Simulation summary

PBE run on AgAuSn (I4/mmm) (remark: without LO-TO splitting) finished: ω_max(Γ) = 136 cm^-1
PBEsol run on MgAgP (F-43m) (remark: without LO-TO splitting) finished: ω_max(Γ) = 227 cm^-1
optB86b-vdW run on B2 IrAl (remark: without LO-TO splitting) finished: ω_max(Γ) = 286 cm^-1
PBEsol run on zinc-blende aluminum antimonide, at 4 GPa (remark: without LO-TO splitting) finished: ω_max(Γ) = 336 cm^-1 [lab value: AlSb (F-43m) at ambient pressure: highest zone-centre phonon 319 cm⁻¹ (infrared reststrahlen reflectivity)]